Simulation summary

| Formula | Symmetry | Case | Functional | net spin moment [Bohr magnetons per atom] | measured |
|---|---|---|---|---|---|
| Pb₂MnO₂Cl₂ | I4/mmm, #139 | - | HSE | 0.71 | - |
| CoPdAg2In | P3m1 | +2.4% biaxial strain in the (0001) plane, other dimensions held | TASK | 0.45 | - |
| ScNb2Mn3 | P4/mmm | at 8 GPa | GGA-PBEsol | 0.16 | - |
| Heusler Co₂MnGa | - | (111) plane strained biaxially by +2% | N12 | 1.02 | unstrained Co2MnGa (L21 full Heusler (Cu2MnAl type), Fm-3m): saturation moment per atom 1.012 μB (magnetometry) |